Computed values

With PBE+D3, we obtain for Ba₂SnPbO₆ [P4/mmm] (under an applied pressure of 10 GPa) a calculated E_gap of 0.0 eV.
In experiments on unstrained MgSe (zincblende, F-43m), the band gap is 4.0 eV. Calculations on rock-salt magnesium selenide (+2.4% equibiaxial strain in (111), other strain components zero) with PBE+D4 yield a calculated E_gap of 1.5 eV.
As measured, AlN (P63mc) has a band gap of 6.3 eV (wurtzite, 298 K). Calculations on wurtzite AlN [P63mc] with LDA yield a calculated E_gap of 4.4 eV.
With PBE, we obtain for Al₇CCl₁₂ [R3̄] a calculated E_gap of 0.0 eV.
When Fe5B2Si (I4/mcm) is measured, the band gap is 0 eV (metallic, no gap). With LDA, we obtain for Fe5B2Si [I4/mcm] a calculated E_gap of 0.0 eV.
Measurements on Si0.5Ge0.5 (alloy, amorphous) find an optical gap of 1.45 eV (film, hydrogenated a-Si,Ge:H, about 50 at.% Ge, glow discharge, Tauc plot). Calculations on SiGe [P3m1] with GLLB-SC yield a calculated E_gap of 1.0 eV.
Experimentally, ZnSe0.5Te0.5 (alloy, F-43m) has a band gap of 2.3 eV. With r²SCAN, we obtain for Zn2SeTe [R3m] a calculated E_gap of 1.0 eV.
With LAK, we obtain for Co₂SiGe [Pmc2₁] (+0.8% [100] uniaxial strain) a calculated E_gap of 0.0 eV.
In the lab, CaTiO3 (perovskite, Pnma) shows a band gap of 3.5 eV (approximate). With PBE, we obtain for cubic perovskite calcium titanium trioxide a calculated E_gap of 1.8 eV.
With PBEsol, we obtain for Li2BaMgAsPO8 [P3] a calculated E_gap of 4.3 eV.
Calculations on BaPbZrHfO₆ [Pmm2] with HSEsol yield a calculated E_gap of 4.6 eV.
With r²SCAN, we obtain for Mo₂NbCN₂ [P3m1] a calculated E_gap of 0.0 eV.
Calculations on Ge7Si3 [R3m] (+3% uniaxial strain along [0001]) with HSE06 yield a calculated E_gap of 0.7 eV.
With PBE+D4, we obtain for Na2ZnSi2O6 [Fdd2] a calculated E_gap of 3.8 eV.
Experiment gives SnSSe (alloy, P-3m1) a band gap of 1.59 eV (nanostructure, diffuse reflectance). With PBEsol0, we obtain for SnSSe [C2/m] (remark: doubtful: the k-points may have missed a band edge, or a crossing of bands) a calculated E_gap of 2.0 eV.
Calculations on B2NP [R3m] (+1.5% biaxial strain in the (0001) plane) with HSE06@PBE yield a calculated E_gap of 1.4 eV.
With GLLB-SC, we obtain for GeSiO4 [P21/c] (+2% uniaxial strain along [001], other dimensions held) a calculated E_gap of 4.6 eV.
With RPBE, we obtain for MgInAlO4 [R3m] (at 6 GPa) a calculated E_gap of 3.1 eV.
Experimentally, Ca (Fm-3m) has a band gap of 0 eV (fcc, a metal, no gap). With r²SCAN+rVV10, we obtain for α-calcium metal a calculated E_gap of 0.0 eV.
With AM05, we obtain for InAl₂As₃ [P3m1] a calculated E_gap of 0.8 eV.
Calculations on Pb₂SnTiO₆ [I4mm] with LDA yield a calculated E_gap of 2.5 eV.
Calculations on Sc₃Zn₂CdGa₃O₁₂ [Cm] with GLLB-SC yield a calculated E_gap of 4.3 eV.
Experimentally, MgTe (P63mc) has a band gap of 3.49 eV (β, wurtzite, direct). Calculations on wurtzite magnesium telluride with PBEsol yield a calculated E_gap of 2.4 eV.
Calculations on GaBP₂ [P3m1] (+1% equibiaxial strain in (0001)) with PW91 yield a calculated E_gap of 0.4 eV.
When unstrained BaPb3 (R-3m) is measured, the band gap is 0 eV (a metal, no gap). With LDA, we obtain for BaPb₃ [R3̄m] (under +2.25% shear between [0001] and [112̄0]) a calculated E_gap of 0.0 eV.
With optB88-vdW, we obtain for Al₄HfZrC₅ [R3m] (+1% equibiaxial strain in (0001)) a calculated E_gap of 0.0 eV.
With PBEsol, we obtain for TaInS₂ [P6̄m2] (+1.5% [11̄00] uniaxial strain, lateral dimensions fixed) a calculated E_gap of 0.0 eV.
In the lab, CdAl2S4 (I-4) shows an optical gap of 3.94 eV (assuming a direct transition, at 85 K, from optical transmittance and reflectance, on a single crystal). With HSE06@PBE, we obtain for CdAl₂S₄ (cadmium aluminum sulfide) [Fd3̄m] (same cell size and shape as CdAl₂Se₄) a calculated E_gap of 2.3 eV.
Calculations on ZrTiNbN3 [I4mm] (+1% biaxial strain in the (001) plane) with PBEsol yield a calculated E_gap of 0.0 eV.
In experiments on Ag2GeTe3 (phase not stated), the band gap is 0.25 eV (existence of the compound disputed). With PBEsol, we obtain for Ag₂GeTe₃ [Cc] a calculated E_gap of 0.0 eV.
Measurements on unstrained GeO2 (rutile, P42/mnm) find a band gap of 4.68 eV. Calculations on tetragonal germanium(IV) oxide (+0.5% equibiaxial strain in (001)) with HSE06 yield a calculated E_gap of 3.1 eV.
With r²SCAN+D3(BJ)-ATM, we obtain for As₂Sn₂O₇ [Fd3̄m] a calculated E_gap of 2.7 eV.